CuPt-ordered In2AsSb | MACE-MPA-0 (machine-learned potential) | E_form -0.16 eV/atom
HfW4C5 in R-3m | DFT-PBEsol | E_form -0.08 eV/atom
SnReS4 in P2/m, monoclinic | MACE-MPA-0 (machine-learned potential) (remark: doubtful: it includes the strain energy of another functional's geometry) | E_form -0.24 eV/atom
Zn6S3Te2Se in P31m, trigonal | revPBE+D3 | E_form -0.66 eV/atom
CaFe2Se4 in Fd-3m, cubic | DFT-PBE (remark: not the ground state) | E_form -0.46 eV/atom
Ba2ScNbS6 in Fm-3m | DFT-PBE | E_form -1.81 eV/atom
SnGeS2 in Pm, monoclinic | DFT (LDA) | E_form -0.43 eV/atom
W2Ta2Se7Te in Pm, monoclinic | SCAN (remark: doubtful: it includes the strain energy of another functional's geometry) | E_form -0.59 eV/atom
GaAlSe3 in R-3c, rhombohedral | MACE-MPA-0 (machine-learned potential) | E_form -0.54 eV/atom
Mg2HgZnO4 in Imm2, orthorhombic | DFT-PBE | E_form -1.62 eV/atom
cubic perovskite strontium hafnate | DFT-PBE | E_form -3.43 eV/atom [measured: SrHfO3 (Pnma): formation enthalpy = -1784 kJ/mol, or -3.697 eV/atom (298 K, Kubaschewski's thermochemical tables)]
Hf2SnO6 in P-3m1 | DFT-PBE (remark: doubtful: it includes the strain energy of another functional's geometry) | E_form -2.74 eV/atom
YMn2Al3 in P6/mmm, hexagonal | DFT (LDA) (remark: doubtful: it includes the strain energy of another functional's geometry) | E_form -0.20 eV/atom
ThBiTe in P4/nmm, tetragonal | DFT-PBEsol | E_form -0.94 eV/atom
Ag3SbO3 in R3c, rhombohedral | PBE+D3 | E_form -0.50 eV/atom
Cr4NbN5 in Immm, orthorhombic | PET-OMat-S (machine-learned potential) | E_form -0.54 eV/atom
NiCuAl2 in Imm2, orthorhombic | PET-OMat-S (machine-learned potential) | E_form -0.32 eV/atom
NaNiSnO4 in Pmc21, orthorhombic | PBE+U | E_form -1.61 eV/atom
Cu4CoPtNi2 in P4mm, tetragonal | DFT-PBE | E_form 0.08 eV/atom
TiPtSi2 in Pmmm, orthorhombic | PET-MAD-S 1.6 (machine-learned potential) (remark: doubtful) | E_form -0.62 eV/atom
In2SeS in Cm, monoclinic, ordered Cm structure with 39% unlike-atom pairs | PBE+D3(BJ) | E_form -0.53 eV/atom
Cu2NiSb in Fm-3m, cubic | r²SCAN+rVV10 | E_form 0.18 eV/atom
CuPt-ordered Ga2PAs | DFT-PBEsol | E_form -0.34 eV/atom
RbInCu2O4 in Amm2 | PBE+D3 | E_form -0.72 eV/atom
BaCdF4 in R-3m | DFT-r2SCAN | E_form -3.25 eV/atom
GaAlNSb in R3m | rev-vdW-DF2 | E_form -0.16 eV/atom
LiLu4AlS8 in F-43m, cubic | optB88-vdW | E_form -2.06 eV/atom
ZrMo3N4 in Cmmm, orthorhombic | PET-OMat-S (machine-learned potential) | E_form -0.56 eV/atom
LiNi3Cu3Sn in Amm2, orthorhombic | r²SCAN+rVV10 (remark: doubtful: it includes the strain energy of another functional's geometry) | E_form -0.02 eV/atom
Ca2CdZnO4 in Pm | DFT-PBE | E_form -2.01 eV/atom
Ta2Mo2GeSi7 in Imm2, orthorhombic | PET-OMat-S (machine-learned potential) | E_form -0.38 eV/atom
MoReS2Te2 in P-6m2, hexagonal | rev-vdW-DF2 | E_form -0.29 eV/atom